First-principles data

formula, symmetry, case, functional, result, experimental value
Na₂PtC₆N₆, "P3̄1m, no. 162", +1% equibiaxial strain in (0001), HSE06 hybrid DFT, computed lowest direct band-gap energy E_dir 7.279 eV; strain energy 0.096 meV atom⁻¹; mean in-plane stress σ_∥ (positive = tensile) 0.212 GPa, -
S₂As₂O₉, "P2₁/c, no. 14", at a pressure of 1.5 GPa, HSE12, computed lowest direct band-gap energy E_dir 6.568 eV; hole conductivity effective mass (directional harmonic mean) 1.864 m₀, -
scandium pyrogermanate, "C2/m, no. 12", at a pressure of 9 GPa, evGW0@r2SCAN, computed lowest direct band-gap energy E_dir 7.373 eV, -
MgCdZn₄O₆, "Cm, no. 8", -, HSE06 hybrid DFT, computed lowest direct band-gap energy E_dir 2.452 eV, -
B₄P₃As, "P3m1, no. 156", "[112̄0], [11̄00] shear strain component = +3.6%", GW (G0W0@r2SCAN), computed lowest direct band-gap energy E_dir 2.923 eV, -
C6H4BCl3N2Te, C2/m, on the lattice of C6H4BCl3N2Se, HSE06+D3(BJ), computed lowest direct band-gap energy E_dir 2.098 eV; hole conductivity effective mass (directional harmonic mean) 1.145 m₀, -
GaAlO₃, "P2/m, no. 10", -, HSE06 hybrid DFT, computed lowest direct band-gap energy E_dir 4.173 eV, "GaAlO3 (alloy, R-3c): band gap = 6.45 eV (film, XPS energy-loss onset)"
β-Li3PO4, Pmn21, "-3% uniaxial strain along [100], other dimensions held", evGW@r2SCAN, computed lowest direct band-gap energy E_dir 10.46 eV, "unstrained Li3PO4 (Pnma): optical gap = 8.16 eV (single crystal, 293 K, optical absorption edge at K = 100 cm-1)"
C₄H₆N₄O₃Se₂, "P1̄, no. 2", same cell size and shape as C₄H₆N₄O₃S₂, r2SCAN+D3(BJ), computed lowest direct band-gap energy E_dir 3.294 eV, -
C₈H₄N₂, "P2₁/c, no. 14", -, DSH, computed lowest direct band-gap energy E_dir 5.908 eV, -
CB4Cl6O, R3m, -, evGW0@PBEsol, computed lowest direct band-gap energy E_dir 7.345 eV, -
SrRhO₆I, "P312, no. 149", -, CAM-B3LYP, computed lowest direct band-gap energy E_dir 7.183 eV, -
Si2GeC3, Cm, +1.6% biaxial strain in the (100) plane, Hartree-Fock, computed lowest direct band-gap energy E_dir 9.045 eV, -
C24H12Br6, P-1, -, HSE06+D3(BJ), computed lowest direct band-gap energy E_dir 1.923 eV, -
Sr2Hf2ZrO8, C2/m, on the lattice of Ba2Hf2ZrO8, HSE06 hybrid DFT, computed lowest direct band-gap energy E_dir 5.861 eV, -
K₃SiTe₃, "C2/m, no. 12", -, sX-LDA, computed lowest direct band-gap energy E_dir 2.382 eV, -